Calculated properties

compound & symmetry & case & method & calculated E_g [eV] & experiment \\
\hline
cubic zinc telluride & - & - & GW (G0W0@PBE) & 2.3 & band gap = 2.26 eV (bulk) \\
nickel carbide & P6322 & on the lattice of Ni3N & DFT (PBEsol) & 0.0 & - \\
InAlO3 & R3m & -1% biaxial strain in the (0001) plane & DFT (PBEsol) & 2.3 & - \\
ditungsten nitride & I41/amd & on the lattice of Ti2N & DFT (PBEsol) & 0.0 & - \\
MgZnO2 & P3m1 & +1% biaxial strain in the (0001) plane & HSE06@PBE & 3.6 & Mg0.5Zn0.5O (alloy): band gap = 4.5 eV (film, metastable solid solution) \\
KLiF2 & P4/mmm & - & DFT-LDA & 5.7 & - \\
LaAl2Ge2 & P-3m1 & -1% uniaxial strain along [0001] & DFT (PBEsol) & 0.0 & unstrained LaAl2Ge2 (P-3m1): band gap = 0 eV (a metal, no gap) \\
ScGaN2 & P3m1 & - & DFT (PBEsol) & 2.2 & - \\
hexagonal close-packed silver & - & at 3 GPa & DFT (PBEsol) & 0.0 & Ag (Fm-3m) at ambient pressure: band gap = 0 eV (a metal, no gap) \\
cristobalite-like boron phosphate & - & +1.5% biaxial strain in the (001) plane, other dimensions held & HSE06@PBE & 9.4 & - \\
B4Sb3P & P-43m & - & DFT (PBE) & 0.8 & - \\
rock-salt sodium chloride & - & - & PBE+D3(BJ) & 5.1 & band gap = 8.8 eV (cubic) \\
NaTlO2 & R-3m & at 3 GPa & PBE0@PBE & 2.5 & - \\
ZnSiN2 & R3m & -4.5% biaxial strain in the (0001) plane & GW (G0W0@PBE) & 1.9 & - \\
Nb3CN & R3m & on the lattice of Zr3CN & PW91 & 0.0 & - \\
zinc-blende boron nitride & - & -1% biaxial strain in the (111) plane & GW (G0W0@PBEsol) & 6.1 & unstrained BN (cubic, F-43m): band gap = 6.4 eV \\
rock-salt CaTe & Fm-3m & - & HSE06@PBE & 2.3 & optical gap = 4.1 eV \\
Pb2MgS2Se & P-3m1 & - & rev-vdW-DF2 & 0.3 & - \\
LuTlSe2 & R-3m & - & TASK & 2.1 & - \\
β-cristobalite-like carbon dioxide & - & - & DFT (PBEsol) & 7.6 & - \\
antifluorite Li2Se & Fm-3m & - & GW (G0W0@PBEsol) & 4.4 & - \\
NaCl-type rubidium bromide & - & at 4.5 GPa & GW (G0W0@PBE) & 7.2 & RbBr (rock salt, Fm-3m) at ambient pressure: band gap = 7.2 eV (mostly low-temperature values) \\
zinc-blende cadmium selenide & F-43m & +1.6% biaxial strain in the (001) plane, other dimensions held & DFT (PBEsol) & 0.4 & unstrained CdSe (zincblende, F-43m): band gap = 1.7 eV (300 K) \\
strontium disilicide & P6/mmm & - & DFT (PBEsol) & 0.0 & SrSi2 (SrSi2 type, P4332): band gap = 0.04 eV (thermal gap from carrier density at 180-300 K, Hall carrier density) \\